First-principles data

Within DFT (LDA), In3Ga [Cmmm] (at 1 GPa) (remark: without LO-TO splitting) is found to have a highest Γ-point phonon frequency of 132 1/cm. Within PBE+D3(BJ), CdHgPCl [Pmm2] (+1.2% biaxial strain in the (010) plane) (remark: without LO-TO splitting) is found to have a highest Γ-point phonon frequency of 371 1/cm. Within PET-MAD-S 1.6 (machine-learned potential), TaVS₅ [I4mm] (remark: without LO-TO splitting) is found to have a highest Γ-point phonon frequency of 467 1/cm. ZnTe [F-43m] was studied in DFT-PBE (remark: without LO-TO splitting), where its highest Γ-point phonon frequency equals 168 1/cm. As measured, it has a highest zone-centre phonon of 177 cm⁻¹ (zinc blende, single crystal, 300 K, off-resonance Raman). IrCuAl₂ [P4/mmm] was studied in PET-MAD-S 1.6 (machine-learned potential) (remark: without LO-TO splitting), where its highest Γ-point phonon frequency equals 381 1/cm. In₂PAs [R3m] was studied in DFT-PBE (remark: without LO-TO splitting), where its highest Γ-point phonon frequency equals 289 1/cm. Within DFT-PBE, NaLiC₂ [Imm2] ((010) biaxial strain, ε = +1%) (remark: without LO-TO splitting) is found to have a highest Γ-point phonon frequency of 1874 1/cm. wurtzite InAs [P63mc] was studied in PBE+D3 (remark: without LO-TO splitting), where its highest Γ-point phonon frequency equals 209 1/cm. Measurements on InAs (P63mc) find a highest zone-centre phonon of 217.2 cm⁻¹ (nanostructure, 78 K, Raman scattering).